At the LDA level, zinc orthosilicate [I-42m, No. 121] (ε_[001] = -0.5%, uniaxial) shows an average volume per atom of 11.6 Å³ per atom. In experiments on unstrained Zn2SiO4 (R-3), the volume is 12.52 Å³/atom (diffraction). According to PBEsol, Y2GeS [R-3m] has an average volume per atom of 22.5 Å³ per atom.